Computed values

At the MACE-MPA-0 (machine-learned potential) level, zuktamrurite (iron diphosphide) (under biaxial strain of +4.5% in the (001) plane) (remark: without LO-TO splitting) shows a highest optical phonon frequency at Γ of 362 cm-1.

At the PET-OMat-S (machine-learned potential) level, a sheet of CuBr2 (remark: without LO-TO splitting) shows a highest optical phonon frequency at Γ of 158 cm-1.

According to PET-OMAD-S (machine-learned potential), trigonal silicon dicarbide (SiC2) (P-3m1) (under biaxial strain of -1% in the (0001) plane) (remark: without LO-TO splitting) has a highest optical phonon frequency at Γ of 1153 cm-1.

As measured, CdS (F-43m) has a highest zone-centre phonon of 246 cm⁻¹ (film, 4.1 nm, 100 K, in situ resonant Raman). According to DFT (PBE), zinc blende cadmium monosulfide (+1.5% [111] uniaxial strain, lateral dimensions fixed) (remark: without LO-TO splitting) has a highest optical phonon frequency at Γ of 212 cm-1.